Mg2MnI3Br3 (P1) was studied in r2SCAN+SOC (remark: doubtful), where its electron effective mass equals 1.71 m_0.

Within HSE06+D3(BJ), BiIn2Sb3Te9 (P1) is found to have an electronic density of states near the Fermi level (within about 0.4 eV) of 0.126 states/eV per atom.

Within DFT (r2SCAN), a Na-for-Hf substitution in Al₃Hf₂Ti₂ (Cmmm, #65) (site fraction 1/8) is found to have an energy of substitution of 3.10 eV.

A Hf-for-Zr substitution in N₂YZr (R3̄m, #166) (site fraction 1/7) was studied in hybrid DFT (HSE06), where its electronic density of states near the Fermi level (within about 0.4 eV) equals 0.181 states/eV per atom.

Within hybrid DFT (HSE06), the (010) surface of BaMg5Ga2 (Immm) (12.2 Å film) is found to have a calculated band-gap energy of 0.00 eV.

ordered In₀.₈₇₅Ga₀.₁₂₅Se (R3m, #160) was studied in r2SCAN+D3(BJ), where its volume equals 28.9 Å³ per atom.

A Nb-for-Mo substitution (site 6 of 7) in Mo₁₃Ti₃ (Amm2, #38) (site fraction 1/26) was studied in hybrid DFT (HSE06), where its energy of substitution equals 0.03 eV.

the Br₂Cl₂CuRb₂ (001) surface (Cmce, #64) (thickness t = 10.7 Å) was studied in LDA+U, where its largest local spin magnetic moment μ_spin equals 0.479 μ_B.

Within DFT (r2SCAN), a neutral Ti vacancy in FeTi2O5 (P-1) (32-atom cell) is found to have a largest local spin magnetic moment μ_spin of 3.939 μ_B.

As₄CaIn₂Sr₂ (C2/m, #12) was studied in DFT (PBEsol), where its volume equals 27.3 Å³ per atom.

Within DFT (r2SCAN), Al₃InN₂P₂ (P3m1, #156) is found to have a lattice constant a of 3.517 angstrom and a length of lattice vector c of 12.04 angstrom.

Within r2SCAN+rVV10, γ-zirconium monohydride (P4₂/mmc, #131) (remark: doubtful) is found to have a Fermi-surface average of v_F of 3.460 10⁵ m/s.

HfMgN₂ (Fdd2, #43) was studied in DFT (PBEsol) (remark: doubtful: it relaxed to a cell whose proportions differ from the given one's by over 8%), where its median of the energy distribution of optical transitions equals 6.204 eV.

Within DFT-LDA, S₈SnTaV₂ (P2/m, #10) (remark: doubtful) is found to have a volume of 18.0 Å³ per atom.

An As-for-Te substitution (5-fold site) in Fr₂Te₃ (Cc, #9) (site fraction 1/18) was studied in DFT (r2SCAN), where its cell spin magnetic moment equals 1 μ_B and its largest local spin magnetic moment μ_spin equals 0.264 μ_B.

Within SevenNet-0 (machine-learned potential), Br₆CaInPbTl (R3, #146) is found to have a formation enthalpy of -1.32 eV/atom.

The (100) surface of K4OBr2 (I4/mmm) (12.8 Å film) was studied in r2SCAN+D4, where its calculated direct gap E_g,dir equals 1.286 eV.

the RhRu₄Ti₅ (101) surface (P4/mmm, #123) (thickness t = 12.0 Å) was studied in DFT (PBEsol), where its electronic density of states near the Fermi level (within about 0.2 eV) equals 0.712 states/eV per atom.

Within HISS, the (110) surface of Tl2Cu2SnSe4 (Fmm2) (4.0 Å film) is found to have an ionization potential of 6.07 eV.

Co substituting for Ni in RuRh2NiAl4 (Amm2) (1 in 4) was studied in PET-OMat-S (machine-learned potential), where its energy of substitution equals 0.08 eV.

Al₄O₁₂ScY₃ (Pm, #6) was studied in SevenNet-0 (machine-learned potential), where its shear modulus (VRH average) equals 100.1 GPa, its polycrystalline Young's modulus (Hill) equals 256.2 GPa, its maximum phonon frequency at Γ (simulation cell) equals 704.6 cm-1, its formation energy referenced to the Pnma phases of ScAlO₃ and YAlO₃ equals 10.15 meV/atom, its ν_VRH equals 0.280 and its longitudinal acoustic velocity (polycrystalline average) equals 8.138 km/s.

the Ga₄HgP₄Se (112̄0) surface (R3m, #160) (thickness t = 5.8 Å) was studied in hybrid DFT (HSE06), where its calculated band-gap energy equals 1.33 eV.

Within DFT (PBEsol), a Pd-for-Cu substitution (4-fold site) in As₄AuCu₃La₂ (C222, #21) (site fraction 1/9) is found to have an electronic density of states near the Fermi level (within about 0.4 eV) of 0.241 states/eV per atom.

Within PBEsol+DMFT, a Lu-for-vanadium substitution in hexagonal vanadium diboride (site fraction 1/8) is found to have a largest paramagnetic-state d-shell local moment at long times of 0.167 μ_B and a max. instantaneous d moment of 1.771 μ_B.

GaHf₆InN (F4̄3m, #216) was studied in PET-OMat-S (machine-learned potential), where its formation enthalpy equals -0.53 eV/atom.

nickel selenide (P4₂/mnm, #136) was studied in PET-OMat-S (machine-learned potential), where its volume equals 19.3 Å³ per atom. In the lab, NiSe (P63/mmc) shows a volume of 15.51 Å³/atom (diffraction).

I₆MnSbTl (P312, #149) was studied in SCAN0, where its calculated largest E_g near the Fermi energy equals 3.507 eV, its calculated energy of the lowest unoccupied state relative to the highest occupied state equals 3.507 eV and its largest local spin magnetic moment μ_spin equals 4.585 μ_B.

Within HISS, a thin (110)-oriented layer of BaCaZn (t ≈ 11 Å, outermost Ba atoms replaced with La) is found to have a vacuum work function of 3.12 eV.

Within DFT (PBEsol), the (100) surface of Sr2Cu3O5 (Cmmm) (3.9 Å film) is found to have a vacuum work function of 4.38 eV.

Within HISS, Mg5ZnSc3As6 (R3) is found to have a calculated band-gap energy of 0.00 eV.

A N-for-S substitution in famatinite Cu₃S₄Sb (x_N = 12.5%) was studied in GAM, where its electronic density of states near the Fermi level (within about 0.4 eV) equals 0.435 states/eV per atom.

Within SCAN+rVV10, the neutral S vacancy in Cd₃STe₂ (Imm2, #44) (vs. pure elements, 30 atoms/cell) (remark: doubtful: it includes the strain energy of another functional's geometry) is found to have a defect formation enthalpy ΔH_f of 2.89 eV.